{"compound": "Mo3Ru5", "space_group": "P-6m2", "method": "r2SCAN+D3(BJ)", "volume per atom [Å^3/atom]": 14.1}
{"compound": "AuSiY", "space_group": "P6_3/mmc", "system": "neutral silicon vacancy (V_Si), 24-site supercell", "method": "PBEsol", "D(E) averaged from about 0.4 eV below to about 0.4 eV above E_F [states/eV per atom]": 0.483}
{"compound": "Al7InN8", "space_group": "Cm", "method": "DD-r2SCANH", "calculated largest energy gap near the Fermi level [eV]": 5.452, "calculated energy gap between occupied and unoccupied states [eV]": 5.452}
{"compound": "Mg3O4V", "space_group": "Cmmm", "system": "calcium dopant on a magnesium site (Ca_Mg) (site 1 of 2), site fraction 1/12", "method": "HSE06", "calculated largest energy gap near the Fermi level [eV]": 2.314, "calculated energy gap between occupied and unoccupied states [eV]": 2.314, "total spin magnetic moment of the cell [μB]": 0.000, "largest single-site spin moment (m_max) [μB]": 2.381}
{"compound": "La2CuSbS5", "space_group": "Ima2", "system": "Bi substituting for Sb, 1 in 4", "method": "rev-vdW-DF2", "remark": "doubtful: it includes the strain energy of another functional's geometry", "substitutional energy [eV]": 0.00}
{"compound": "AgPdSc(1 0 0) slab", "space_group": "I4mm", "system": "8.5 Å slab", "method": "HSE06", "remark": "doubtful", "D(E) averaged from about 0.2 eV below to about 0.2 eV above E_F [states/eV per atom]": 0.375}
{"compound": "Nb7Rh", "space_group": "R-3m", "system": "neutral niobium vacancy (V_Nb) (site 3 of 3), 32-atom host supercell, Rh-rich regime", "method": "PET-MAD-S 1.6 (machine-learned potential)", "E_f [eV]": 2.87}
{"compound": "LiNaO4Ru2", "space_group": "Fdd2", "method": "r2SCAN", "theoretical density [g cm⁻³]": 6.600, "mean distance to the closest neighbouring atom [angstrom]": 1.990, "cell parameter a [angstrom]": 10.19, "cell length b [angstrom]": 10.50, "unit cell dimension c [angstrom]": 5.573, "avg. distance from Li to its 6 NNs [angstrom]": 2.092}
{"compound": "Mg2SiSnSr", "space_group": "I4mm", "method": "LDA", "volume per atom [Å^3/atom]": 24.1}
{"compound": "MgAgAs-type AuErSn(1 1 0) slab", "system": "4.7 Å slab", "method": "r2SCAN", "D(E) averaged from about 0.2 eV below to about 0.2 eV above E_F [states/eV per atom]": 1.301, "spin polarization near the Fermi level [%]": -70.07, "largest single-site spin moment (m_max) [μB]": 2.727}
{"compound": "CoNi6Pt", "space_group": "P-6m2", "system": "neutral nickel vacancy (V_Ni) (site 1 of 2), 24-site supercell", "method": "BEEF-vdW", "D(E) averaged from about 0.4 eV below to about 0.4 eV above E_F [states/eV per atom]": 1.455, "spin polarization near the Fermi level [%]": -68.55, "total spin magnetic moment of the cell [μB]": 17.27, "largest single-site spin moment (m_max) [μB]": 1.897}
{"compound": "MgZrPd", "space_group": "P31m", "method": "SCAN+rVV10", "remark": "doubtful: the average over energy may be far from the value at the Fermi level itself, and can even change the other way", "D(E) averaged from about 0.4 eV below to about 0.4 eV above E_F [states/eV per atom]": 0.780}
{"compound": "SrY2Ni4Ga2", "space_group": "C2/m", "method": "r2SCAN+rVV10", "volume per atom [Å^3/atom]": 18.3}
{"compound": "Mo2Ti3Zn", "system": "(101) film, ~9 Å slab cut parallel to {310} of the cubic parent structure, with Zr occupying the outermost Ti sites", "method": "HSE06", "D(E) averaged from about 0.2 eV below to about 0.2 eV above E_F [states/eV per atom]": 0.739}
{"compound": "MoO6Ta2(0 0 1) slab", "space_group": "P4_2/mnm", "system": "12.8 Å slab", "method": "HSE12s+SOC", "remark": "doubtful: the cell isn't fully relaxed", "calculated band gap [eV]": 0.37}
{"compound": "Zr8CO3", "space_group": "C2/m", "system": "neutral Zr vacancy (site 1 of 3), 36-atom cell", "method": "HSE06", "D(E) averaged from about 0.4 eV below to about 0.4 eV above E_F [states/eV per atom]": 0.423}
{"compound": "Cu4In4TeSe3S4", "space_group": "P1", "method": "vdW-DF2", "volume per atom [Å^3/atom]": 26.6}
{"compound": "La6CoSn2", "space_group": "P-62m", "method": "mBEEF", "D(E) averaged from about 0.4 eV below to about 0.4 eV above E_F [states/eV per atom]": 1.126}
{"compound": "BaCa2Ge6Ni3Sn3", "space_group": "Fmm2", "method": "r2SCAN", "avg. distance from Ca to its 17 NNs [angstrom]": 3.414}
{"compound": "P4Rh4SSe3", "space_group": "R3", "method": "HSE06", "E_form [eV atom⁻¹]": -0.89}
{"compound": "AgLa2Ni2", "space_group": "P4/mbm", "method": "PBEsol", "remark": "without LO-TO splitting", "maximum zone-center phonon frequency (no LO-TO splitting) [cm^-1]": 166}
{"compound": "Br2Zn(1 1 0) slab", "space_group": "I-42d", "system": "10.2 Å slab", "method": "SOGGA", "conduction band minimum below the vacuum level [eV]": 3.88}
{"compound": "AlGa2N3", "space_group": "C222_1", "method": "HISS", "calculated largest energy gap near the Fermi level [eV]": 4.707, "calculated energy gap between occupied and unoccupied states [eV]": 4.707, "experiment": "AlGa2N3 (alloy, P63mc): band gap = 4.09 eV (film, photoluminescence peak)"}
{"compound": "LiMn3S4F2", "space_group": "P-3m1", "method": "PBEsol+DMFT", "largest lasting magnetic moment of any d shell in the paramagnetic regime [μB]": 4.641, "maximum short-time (τ = 0) d-shell moment [μB]": 4.678}
{"compound": "GaPd2RhSc4", "space_group": "R-3m", "method": "MACE-MPA-0 (machine-learned potential)", "E_form [eV atom⁻¹]": -0.86}
{"compound": "BaCd(1 1 0) slab", "space_group": "Pm-3m", "system": "5.9 Å slab", "method": "TASK", "D(E) averaged from about 0.2 eV below to about 0.2 eV above E_F [states/eV per atom]": 0.901}
{"compound": "Sc4SeTe4", "space_group": "C2/m", "system": "bromine dopant on a tellurium site (Br_Te) (5-fold site), site fraction 1/12", "method": "LDA", "D(E) averaged from about 0.4 eV below to about 0.4 eV above E_F [states/eV per atom]": 0.499}
{"compound": "HfAu5", "space_group": "C2/m", "system": "(110) surface, 14.4 Å film", "method": "LDA", "WF [eV]": 5.11}
{"compound": "Pb2Ti4O9Cl2", "space_group": "C2/m", "method": "r2SCAN", "avg. distance from Cl to its 4 NNs [angstrom]": 2.989}
{"compound": "Be4Fe3RuSi4", "space_group": "Imm2", "method": "PBEsol", "remark": "doubtful: it relaxed to a cell whose proportions differ from the given one's by over 8%", "enthalpy of mixing ΔH_mix from the I4mm end members BeRuSi and BeFeSi [meV per atom]": 19.73}
{"compound": "GeHfO8Ti2", "space_group": "Immm", "system": "phosphorus dopant on an oxygen site (P_O) (next to 1 Hf and 2 Ti), site fraction 1/32", "method": "r2SCAN", "cell parameter a [angstrom]": 6.018, "cell length b [angstrom]": 6.438, "unit cell dimension c [angstrom]": 7.012, "mean dopant–neighbour distance over the 3 closest atoms [angstrom]": 2.402, "change in cell volume per atom [%]": 6.071}
{"compound": "Pb8Cd2SeS5Te4", "space_group": "Cm", "method": "PBEsol", "hole conductivity effective mass (directional harmonic mean) [m₀]": 0.307, "enthalpy of mixing ΔH_mix from the R-3m end members Pb4CdSe3Te2 and Pb4CdS3Te2 [meV per atom]": 0.089}